{"compound": "Al2ScIn3N6", "space_group": "P31m", "method": "PBE", "remark": "doubtful", "one-third of the trace of the high-frequency dielectric tensor": 6.479, "n∞ (orientational average)": 2.545}
{"compound": "TaGe", "space_group": "Fm-3m", "method": "optB86b-vdW", "average DOS within approximately ±0.2 eV of the Fermi level [states/eV per atom]": 0.622, "shear modulus (VRH average) [GPa]": 62.26, "isotropic Young's modulus in the Voigt–Reuss–Hill (VRH) scheme [GPa]": 165.0, "elastic constant C11 [GPa]": 384.9, "elastic constant C12 [GPa]": 43.92, "elastic constant C44 [GPa]": 26.70}
{"compound": "MoSnS4", "space_group": "P-6m2", "system": "-0.75% biaxial strain in the (0001) plane", "method": "PBE+D3(BJ)", "volume per atom [Å³ per atom]": 19}
{"compound": "TiZr2Pb3O9", "space_group": "Pm", "system": "+1% biaxial strain in the (001) plane", "method": "PBEsol", "energy difference ΔE with respect to the unstrained lattice [meV per atom]": 1.286, "mean in-plane stress (negative in compression) [GPa]": 1.612}
{"compound": "CuAgCo", "space_group": "P3m1", "system": "+3% shear strain between [11-20] and [0001]", "method": "PBEsol", "average nearest-neighbor distance [angstrom]": 2.517, "shortest Ag–neighbor distance in the first coordination shell [angstrom]": 2.639, "maximum first-shell bond length around silver [angstrom]": 2.761}
{"compound": "TiZrBa2O6", "space_group": "P4/mmm", "system": "+1.5% shear strain between [001] and [100]", "method": "PBEsol", "average nearest-neighbor distance [angstrom]": 2.176, "shortest Ba–neighbor distance in the first coordination shell [angstrom]": 2.874, "maximum first-shell bond length around barium [angstrom]": 2.909}
{"compound": "Mn2Na2AsSb", "space_group": "P4mm", "system": "+2.4% uniaxial strain along [110]", "method": "PET-OMat-S (machine-learned potential)", "energy difference ΔE with respect to the unstrained lattice [meV per atom]": 1.143, "uniaxial normal stress (compression negative) [GPa]": 0.882}
{"compound": "Al2MgS2Se2", "space_group": "R-3m", "method": "HSE06", "calculated Eg (direct) [eV]": 3.420}
{"compound": "wurtzite aluminium arsenide", "space_group": "P6_3mc", "experiment": "AlAs (zinc blende, F-43m): smallest direct gap = 2.9 eV (photoresponse of surface barrier contact)", "method": "PBEsol", "calculated Eg (direct) [eV]": 1.786}
{"compound": "ordered W0.5Mo0.5Te2", "space_group": "Pmn2_1", "method": "r²SCAN", "remark": "doubtful: it includes the strain energy of another functional's geometry", "ΔEf [eV/atom]": -0.2}
{"compound": "Ti2ZrN3", "space_group": "I4/mmm", "system": "+1% biaxial strain in the (001) plane", "method": "r²SCAN", "volume per atom [Å³ per atom]": 11}
{"compound": "LiMnO2", "space_group": "P2/c", "system": "+4.5% shear strain between [001] and [010]", "method": "PBE", "magnetic moment [μB/atom]": 0.0}